First-principles data

| Crystal | Space group | Case | Method | Remark | Result | expt. |
|---|---|---|---|---|---|---|
| Se | #152 | - | DFT (PBEsol) | - | V/N 24.0 Å³/atom | volume 27.10 Å³/atom (diffraction) |
| TaNb2N3 | Amm2 | +1% uniaxial strain along [100] | DFT (PBEsol) | - | electronic density of states near the Fermi level (within about 0.4 eV) 0.196 states/eV per atom | - |
| Hf2SrBaO6 | #123 | +4.5% shear strain between [001] and [110] | DFT-LDA | doubtful: the result may have an error that comes from the set-up or the analysis | conduction-band effective mass 0.44 m₀ | - |
| LaB2O4Cl | P-1 | at 4 GPa | DFT (PBEsol) | - | longest La bond length in the first coordination shell 2.675 Å; ΔV/V_0 -4.883 % | - |